Calculated properties

[DFT (r2SCAN)] SnPdTi₆ [#200], neutral missing Sn atom, 32-atom cell: density of states within about 0.4 eV of the Fermi level = 1.210 states/eV per atom
[RS-DDH] CdZn3S4 [R3m]: theoretical widest gap near the Fermi level = 2.935 eV, theoretical gap between filled and empty levels = 2.935 eV; vs experimental value: Cd0.25Zn0.75S (alloy, P63mc): band gap 3.2 eV (film, optical absorption)
[r²SCAN+D3(BJ)] PtSe₄ [#14], 2D sheet, 2 layers: density of states within about 0.2 eV of the Fermi level = 0.294 states/eV per atom
[hybrid DFT (HSE06)] (112̄0) AgCl surface [#160], 4.2 Å film: theoretical smallest direct gap = 3.435 eV; vs experimental value: bulk AgCl (Fm-3m): smallest direct gap 5.1 eV (roughly, at an unstated temperature, from the absorption edge)